Calculated properties

compound	space group	method	result	lab value
MnGa2Se4	I-4	hybrid DFT (HSE06)	computed bandgap energy 2.69 eV	band gap = 2.67 eV (defective chalcopyrite, single crystal, 0 K, temperature-dependent optical absorption)
Ca4Au3In	Pmmm	DFT (r2SCAN)	elastic tensor component C44 15.2 GPa; elastic tensor component C55 26.9 GPa; elastic tensor component C66 26.1 GPa	-
Ca4Zn2In	R-3m	DFT (r2SCAN)	worst-axis ρ0λ 22.0 ×10⁻¹⁶ Ω m²	-
CsRb2BO3	Pmmn	DFT (r2SCAN)	ΔE_hull 18 meV per atom; E_coh 4.44 eV atom⁻¹; volumetric mass density 4.21 g/cc	-
MnAuZn3	Cmcm	DFT (r2SCAN)	worst-axis ρ0λ 23.1 ×10⁻¹⁶ Ω m²	-
swedenborgite (NaBe4SbO7)	-	DFT (r2SCAN)	band-gap shift per unit pressure 53.1 meV/GPa; computed band-gap deformation potential dE_g/d ln V -10.6 eV; computed direct-gap volume deformation potential aV -10.6 eV; modulus of hydrostatic compression 199 GPa	-
CuCd2InS4	I-42m	DFT (r2SCAN)	ΔE(VB1–VB2) 0.00 eV	-
Ca2Mg12In7	P-3	DFT (r2SCAN)	partial DOS of Ca 3d states at EF per eV and Ca atom 0.37; partial DOS of In 5s states at EF per eV and In atom 0.060; partial DOS of In 5p states at EF per eV and In atom 0.54	-